Calculated properties

compound	symmetry	case	method	remark	result	measured
cubic PbCoFe<sub>2</sub>	#216	-	HSE	-	magnetization M 1.99 μB/atom	-
Sc4Ge2Br3Cl	Cm	-	TM	doubtful: it includes the strain energy of another functional's geometry	formation energy from the elements -1.52 eV atom⁻¹	-
orthorhombic AuAlSr<sub>2</sub>	#38	-	GGA-PBEsol	-	cell volume per atom 30.5 Å^3/atom	-
tetragonal PbSi<sub>4</sub>C<sub>5</sub>	#119	-	r²SCAN0	-	computed smallest direct gap 2.591 eV	-
orthorhombic Ge<sub>7</sub>C	#38	(001)-plane biaxial strain: -1.6%	HSE	-	cell volume per atom 19.6 Å^3/atom	-
orthorhombic PtSi	Pnma	+6.75% shear strain between [010] and [100]	HSE	-	lowest ω<sub>opt</sub>(Γ) (< 0 if imaginary) 12.03 cm-1	-
tetragonal MnBaGe	#129	at p = 2 GPa	SevenNet-l3i5 (machine-learned potential)	doubtful: it relaxed to a cell whose proportions differ from the given one's by over 8%; without LO-TO splitting	top zone-centre optical mode 245 cm-1	-
WMo2S5Te	Cm	-	optB86b-vdW	-	m<sub>e</sub>* 0.64 mₑ	-
trigonal SiGe	#156	at p = 3 GPa	PET-OMAD-S (machine-learned potential)	without LO-TO splitting	top zone-centre optical mode 417 cm-1	Si0.5Ge0.5 (diamond-type random alloy, Fd-3m): highest zone-centre phonon = 490 cm⁻¹ (film, 300 K, Raman scattering)
tetragonal ZnLa<sub>2</sub>Mg	#123	-	DFT-LDA	-	DOS near E<sub>F</sub> (about ±0.2 eV) 0.906 states/eV per atom; mean carrier speed at the Fermi energy 3.279 10⁵ m/s	-
tetragonal Cu<sub>2</sub>MgGeTe<sub>4</sub>	#121	at p = 8 GPa	HISS	-	computed smallest direct gap 1.659 eV	-
CuMnIr2Mg8	P422	-	LAK	not the ground state	DOS near E<sub>F</sub> (about ±0.4 eV) 0.413 states/eV per atom; spin polarization near the Fermi level -21.24 %; highest spin moment of any atom 4.123 μB	-